Calculated properties

compound; space group; method; cell parameter a [angstrom]; lattice constant c [angstrom]; density ρ [g/cc]; average distance from each atom to its closest neighbor [angstrom]; smallest interatomic separation [angstrom]; experiment
La2Ni2In; P4/mbm, #127; PBE; 7.669; 3.882; 7.419; 2.825; 2.587; a = 7.645, c = 3.891 Å (tetragonal Mo2FeB2 type, single crystal, powder XRD)
MnNiAl2; P4/mmm, #123; PBE; 2.800; 6.426; 5.524; 2.526; 2.502; -